First-principles data

formula	symmetry	case	experiment	functional	E_form [eV/atom]
lutetium oxide	Pbcn	-	Lu2O3 (Ia-3): formation enthalpy = -1877 kJ/mol (powder, 298.15 K, assessed combustion calorimetry)	r²SCAN	-3.80
Li2OsSi	P4/nmm	-	-	r²SCAN	-0.33
Be2Os(CN)6	Immm	-	-	PBEsol	-0.12
CsKLiGaF6	P42/mmc	-	-	r²SCAN	-3.06
Na(NH3)I	P21/m	-	-	r²SCAN+rVV10	-0.73
half-Heusler LiCdP	F-43m	-	-	r²SCAN	-0.57
Sc4Pd3Pt	Im-3m	-	-	PBEsol	-0.99
Ca2Co3NiB4	C222	-	-	r²SCAN	-0.34
Na2BaH3I	I4mm	-	-	rev-vdW-DF2	-0.62
Mg2GeAs2	Cm	-	-	HSE06	-0.33
strontium hafnium sulfide	Pnma	-	-	r²SCAN+rVV10	-2.12
La2NF	R-3m	-	-	r²SCAN+rVV10	-2.33
SrCdSn2O6	R3	-	-	r²SCAN	-2.03
NaCaCu2N2	P-4m2	-	-	r²SCAN	-0.27
Pd2CuH2	I4/mmm	-	-	PBEsol	-0.15
CaZnAsI	P-3m1	-	-	rev-vdW-DF2	-1.04
KNa2Cu3Bi2	R-3m	-	-	r²SCAN	-0.19
NaBC4O8	Cmcm	-	-	r²SCAN	-1.52
cesium dichloroiodide	R-3m	-	formation enthalpy = -511 kJ/mol, or -1.324 eV/atom (powder, reaction calorimetry with aqueous silver nitrate)	r²SCAN+rVV10	-1.39
Sc4Zr4Pt7Cu	Cmmm	without spin polarization	-	r²SCAN	-1.03
tungsten trioxide	Cmcm	-	WO3 (monoclinic, P21/c): formation enthalpy = -842.7 kJ/mol (298 K)	r²SCAN	-2.23
SrNi2Ge	P63/mmc	-	-	r²SCAN	-0.41
SrMg4Sb2Te2	P-3m1	-	-	optB86b-vdW	-0.79
ferroelectric lithium niobate	-	-	formation enthalpy = -1338 kJ/mol, or -2.774 eV/atom	r²SCAN	-2.80